Calculated properties

At the DFT-r2SCAN level, Li3FeN2 (space group Ibam) shows a density ρ of 3.16 g/cm3, an energy relative to competing phases of -75 meV/atom and a cohesive energy (E_coh) of 3.73 eV/atom. In experiments on MgAl2O4 (Fd-3m), the density is 3.6 g/cm³ (spinel, 296 K). At the DFT-HSE06 level, MgAl2O4 spinel (space group Fd-3m) shows a calculated smallest direct band-gap energy Eg,dir of 7.22 eV, a density ρ of 3.59 g/cm3 and an energy relative to competing phases of -47 meV/atom. At the r²SCAN+rVV10 level, B1 Bi1 Zr1 (space group P-3m1) shows a ΔHf of -0.7 eV/atom. At the DFT-r2SCAN level, CaTaF7 (space group Imma) shows a volume of 19 Å^3/atom. According to DFT-r2SCAN, GdCmO3 (space group P3m1) has a largest atom-resolved magnetic moment of 6.84 μ_B, a Js of 0.56 T and an E(lowest non-FM order) − E(FM) of -13 meV per magnetic atom. At the DFT-HSE06 level, K3La3Sb4 (potassium lanthanum antimonide) (space group I-43d) shows a calculated bandgap energy of 1.2 eV. As measured, O1 S2 Sb2 (P-1) has a volume of 22.01 Å³/atom (diffraction). According to r²SCAN+D4, O1 S2 Sb2 (space group Pnma) has a volume of 24 Å^3/atom. At the DFT-PBE level, K3Mo2Cl9 (potassium molybdenum chloride) (space group R3) shows a net spin moment of 0.0 μB per atom. At the r²SCAN+U level, MnV2O7 (manganese vanadium oxide) (space group R-3m) shows a ΔHf of -2.1 eV/atom. At the DFT-r2SCAN level, KAuO (space group I4/mmm) shows a net spin moment of 0.0 μB per atom. According to DFT-r2SCAN, CaMg3Te4 (space group P-43m) has a ΔHf of -1.2 eV/atom. At the DFT-r2SCAN level, Nb3VS6 (space group P6322) (remark: the magnetic order is undecided) shows a largest atom-resolved magnetic moment of 1.80 μ_B, a Js of 0.00 T, an abs((N_↑ − N_↓)/(N_↑ + N_↓)) at EF of 0.0 % and an E(lowest non-FM order) − E(FM) of -3 meV per magnetic atom. According to r²SCAN+rVV10, (PH2Cl)(PCl3)(POCl3)·H2O (space group P1) has a density ρ of 1.78 g/cm3, an energy relative to competing phases of 83 meV/atom and a cohesive energy (E_coh) of 3.05 eV/atom. According to DFT-r2SCAN, Li6 N2 O1 Sr1 (space group R-3m) has a ΔHf of -0.9 eV/atom. According to DFT-r2SCAN, the Hf-Co-In compound Hf5CoIn2 (space group I4/mcm) has a largest atom-resolved magnetic moment of 0.04 μ_B, a Js of 0.03 T and an abs((N_↑ − N_↓)/(N_↑ + N_↓)) at EF of 20 %. According to DFT-r2SCAN, Ca2SiO4 (space group P-3m1) has a calculated smallest direct band-gap energy Eg,dir of 4.99 eV. At the DFT-r2SCAN level, LuCr2Si2 (lutetium chromium silicide) (space group I4/mmm) shows a net spin moment of 0.0 μB per atom. At the r²SCAN+rVV10 level, MgTi2SnO6 (magnesium titanium tin oxide) (space group P-3) shows a density ρ of 4.38 g/cm3, an energy relative to competing phases of 21 meV/atom and a cohesive energy (E_coh) of 6.15 eV/atom. According to r²SCAN+U+rVV10, Ca2 Mn1 O6 Sb1 (space group P-1) has a volume of 12 Å^3/atom. At the DFT-r2SCAN level, the Pt-Zn-Ga compound PtZnGa (space group I4/mmm) shows a volume of 17 Å^3/atom. At the DFT-r2SCAN level, Br1 Nb1 Se1 (space group R3m) shows a density ρ of 5.72 g/cm3, an energy relative to competing phases of 4 meV/atom and a cohesive energy (E_coh) of 4.53 eV/atom. According to DFT-PBE, Ta5Ir2B12 (tantalum iridium boride) (space group Immm) (spin-paired calculation) has a volume of 9 Å^3/atom. At the DFT-r2SCAN level, Au1 O6 Rb1 Te1 (space group Imma) shows a volume of 14 Å^3/atom. At the DFT-r2SCAN level, NpIr2Sn2 (space group P4/nmm) (remark: the magnetic order is undecided) shows a largest atom-resolved magnetic moment of 3.87 μ_B, a Js of 0.00 T, an abs((N_↑ − N_↓)/(N_↑ + N_↓)) at EF of 0.0 % and an E(lowest non-FM order) − E(FM) of -3 meV per magnetic atom. According to DFT-r2SCAN, YMn2Ru4Si2 (yttrium manganese ruthenium silicide) (space group I4/mmm) has a ΔHf of -0.5 eV/atom. According to DFT-r2SCAN, MgGe2Se3 (space group P-3m1) has a ΔHf of -0.5 eV/atom. According to DFT-PBE, U2NiSb4 (space group P-4m2) has a ΔHf of -0.4 eV/atom. According to r²SCANh, Mg16Ti3Si5O32 (space group Pm) has a volume of 11 Å^3/atom. According to a study of an altermagnet's splitting in HSE06 (with r²SCAN+U's k-mesh correction), FeNbO4 (iron niobium oxide) (space group I41md) (remark: from a coarse k-mesh) has a mean AM spin splitting at the HSE06 level of 0.111 eV. According to DFT-r2SCAN, K2LiFeO4 (potassium lithium iron oxide) (space group C2) has a volume of 15 Å^3/atom. According to DFT-r2SCAN, Eu2 S4 Si1 (space group P21) has a net spin moment of 2.0 μB per atom. According to r²SCAN+rVV10, from the elastic constants, CsPaSe3 (cesium protactinium selenide) (space group Pm-3m) has a polycrystalline longitudinal sound velocity of 4.07 km/s, a S-wave velocity VS of the polycrystalline aggregate of 2.25 km/s and an elastic Debye temperature of 225 K.